{"compound": "KIF2", "space_group": "P63/mmc", "system": "+3% biaxial strain in the (10-10) plane", "method": "hybrid DFT (HSE06)", "mean atomic volume [A^3/atom]": 27.6}
{"compound": "Y4FeRuNi2", "space_group": "I4/mmm", "method": "PET-OMat-S (machine-learned potential)", "mean atomic volume [A^3/atom]": 19.2}
{"compound": "LaInTe2", "space_group": "R3m", "system": "+2% uniaxial strain along [11-20]", "method": "DFT (LDA)", "mean atomic volume [A^3/atom]": 34.9}
{"compound": "WIr3O8", "space_group": "R-3", "method": "DFT (LDA)", "mean atomic volume [A^3/atom]": 9.6}
{"compound": "cristobalite-type BPO4", "method": "DFT (LDA)", "mean atomic volume [A^3/atom]": 10.2, "observed": "volume = 10.38 Å³/atom (diffraction)"}
{"compound": "Y2WN4", "space_group": "Fddd", "method": "DFT-PBEsol", "mean atomic volume [A^3/atom]": 14.6}
{"compound": "GaTe", "space_group": "R-3m", "method": "r2SCAN+D3(BJ)-ATM", "mean atomic volume [A^3/atom]": 30.7, "observed": "GaTe (C2/m): volume = 29.94 Å³/atom (diffraction)"}
{"compound": "Ta2NbIr", "space_group": "P42/mmc", "method": "DFT (r2SCAN)", "mean atomic volume [A^3/atom]": 17.0}
{"compound": "Sn2Ge5C", "space_group": "Cmm2", "system": "+1.6% biaxial strain in the (100) plane", "method": "DFT-PBEsol", "mean atomic volume [A^3/atom]": 22.7}
{"compound": "CoCu2In2", "space_group": "P3m1", "system": "at 16 GPa", "method": "DFT-PBEsol", "mean atomic volume [A^3/atom]": 14.2}
{"compound": "Sc6NiRu2Ir3", "space_group": "C2/m", "system": "+1% uniaxial strain along [010]", "method": "hybrid DFT (HSE06)", "mean atomic volume [A^3/atom]": 16.3}
{"compound": "ZrSn2S4Se2", "space_group": "P3m1", "system": "-1.5% uniaxial strain along [11-20]", "method": "optB88-vdW", "mean atomic volume [A^3/atom]": 24.3}